zinc-blende CW | RPA@r²SCAN | energy per atom referenced to the P4/nmm structure 351.0 meV per atom
Mg4S7Sn3 (Imm2) | GGA-PBEsol | E_f -0.99 eV per atom
B3N2P2Sb (P3m1) | WC | mean density of states in a window of roughly ±0.2 eV centred on EF 0.136 states/eV per atom
CrN4TiW2 (P3m1), under biaxial strain of -1.2% in the (0001) plane | GGA-PBEsol | mean atomic volume 9.3 A^3/atom
Co4Ni (Immm), under biaxial strain of +1% in the (100) plane | GGA-PBEsol | lattice parameter along the a axis 2.421 angstrom | unit-cell parameter b 3.520 angstrom | lattice parameter c 12.32 angstrom | mass density 9.312 g/cc | nearest-neighbor distance averaged over all atoms 2.421 angstrom | d_min(Ni–first shell) 2.421 angstrom
MoTe2 (P-6m2), at 2 GPa | GW (G₀W₀@PBEsol) | energy at which optical absorption first reaches 10 per micrometre 1.593 eV | reflectance at 589 nm 46.66 % | 589 nm extinction coefficient 1.780 | refractive index at a wavelength of 193 nm 1.255 | 193 nm extinction coefficient 1.891 [measured: MoTe2 (2H, P63/mmc) at ambient pressure: refractive index 4.84 (at 1550 nm, in the basal plane, spectroscopic ellipsometry)]
C10H4N2S2 (P21/c), +3% biaxial strain in the (010) plane, other dimensions held | rVV10 | theoretical band-gap energy 1.84 eV
Al3Ga2P8Sc3 (Cmm2), under biaxial strain of +1.6% in the (001) plane | r²SCAN | strain energy 3.113 meV per atom | mean in-plane normal stress in the tension-positive convention 1.420 GPa
AuPSr2 (R3m) | LC-ωPBE+SOC | lowest zone-center optical phonon frequency (negative if imaginary) 49.90 cm^-1
ZrTa2Al4 (I4/mmm) | r²SCAN | E_f -0.42 eV per atom
Al4CuRu (C2/m) | HSE | mean atomic volume 13.9 A^3/atom
C3H12GaN (R3m), at 8 GPa | vdW-DF3-opt1 | lowest zone-center optical phonon frequency (negative if imaginary) -273.2 cm^-1
Ba4ZnAg2Al (Cm) | r²SCAN | E_f -0.21 eV per atom
CNNaO (R3m), under biaxial strain of -2.4% in the (0001) plane | DFT-LDA | electron band mass 0.60 m0
CoO6WY2 (R-3), cell parameters taken from Y2CoCrO6 | HSE | largest atomic spin magnetic moment 1.948 Bohr magnetons
AgIn3Nd (I4mm) | PET-OMat-S (machine-learned potential) | elastic constant C44 19.88 GPa | Poisson's ratio (Voigt–Reuss–Hill average) 0.347 | polycrystalline P-wave velocity 3.353 km/s | polycrystalline shear wave velocity 1.624 km/s | elastic-constant Debye temperature TD 184.1 K
MgV2O5 (Cmcm), +3.38% shear strain between [001] and [100] | HLE17 | largest atomic spin magnetic moment 1.132 Bohr magnetons
Ga2La3Li2 (C2/m), cell parameters taken from La3Cu2Ga2 | HSE | mean density of states in a window of roughly ±0.2 eV centred on EF 0.708 states/eV per atom
BiFeO6SnSr (R3) | GGA-PBEsol (remark: not the ground state) | total magnetic moment per atom 0.50 μ_B/atom
Pd3Sb2Sn3 (R-3m) | GGA-PBEsol (remark: without LO-TO splitting) | maximum zone-center phonon frequency (no LO-TO splitting) 218 cm^-1
Co4CuTi (F-43m) | GGA-PBEsol | E_f -0.11 eV per atom
Cu5Sn4 (I4/mmm) | DFT-LDA | mean density of states in a window of roughly ±0.2 eV centred on EF 0.375 states/eV per atom
Cr2GdGe2 (I4/mmm), cell parameters taken from NpCr2Ge2 | GGA-PBEsol | mean density of states in a window of roughly ±0.2 eV centred on EF 0.520 states/eV per atom | spin polarisation of the electronic states near the Fermi level -8.41 % | largest atomic spin magnetic moment 6.971 Bohr magnetons
Al4InNSb4 (R3m) | PET-OMat-S (machine-learned potential) | mean atomic volume 27.1 A^3/atom
Ni3Pt2 (I4/mmm), cell parameters taken from Pt2Ag3 | GGA-PBEsol | mean density of states in a window of roughly ±0.2 eV centred on EF 1.787 states/eV per atom | spin polarisation of the electronic states near the Fermi level -72.15 % | elastic constant C11 -74.29 GPa | elastic constant C12 -176.6 GPa | elastic constant C13 -318.1 GPa | elastic constant C33 -523.4 GPa
C10H18Br2N4S2Sn (P-1), at 6 GPa | rVV10 | mean atomic volume 9.0 A^3/atom [measured: C10H18Br2N4S2Sn (P-1) at ambient pressure: volume 11.75 Å³/atom (293 K, diffraction)]
monoclinic O2Zr, under uniaxial strain of -3% in the [001] direction | r²SCAN | mean atomic volume 11.6 A^3/atom [measured: unstrained O2Zr (P21/c): volume 11.88 Å³/atom (diffraction)]
Ag2GaIn6 (P-3m1) | revTPSS (remark: doubtful: it includes the strain energy of another functional's geometry) | E_f 0.07 eV per atom
La3Cu3Sb4 (I-43d), +0.75% biaxial strain in the (110) plane | HSE | energy at which optical absorption first reaches 10 per micrometre 1.396 eV | reflectance at 589 nm 52.20 % | refractive index at a wavelength of 589 nm 4.460 | 589 nm extinction coefficient 2.740 | refractive index at a wavelength of 193 nm 1.197 | 193 nm extinction coefficient 2.204
Ca2ZnCuO4 (Cmmm) | GGA-PBEsol | mean density of states in a window of roughly ±0.2 eV centred on EF 0.080 states/eV per atom
Fe3Ta2Zr (P4/mmm) | GGA-PBEsol | mean atomic volume 14.4 A^3/atom
CdS (R3m) | PET-OMat-S (machine-learned potential) | elastic constant C44 15.71 GPa | Poisson's ratio (Voigt–Reuss–Hill average) 0.349 | polycrystalline P-wave velocity 4.104 km/s | polycrystalline shear wave velocity 1.976 km/s | elastic-constant Debye temperature TD 222.7 K [measured: CdS (P63mc): longitudinal speed of sound 4.47 km/s, transverse speed of sound 1.8 km/s (300 K); CdS (hexagonal, P63mc): Poisson's ratio 0.38 (293 K, polycrystal average from single-crystal data); CdS (wurtzite, P63mc): Debye temperature 215 K (calorimetric, low-temperature limit)]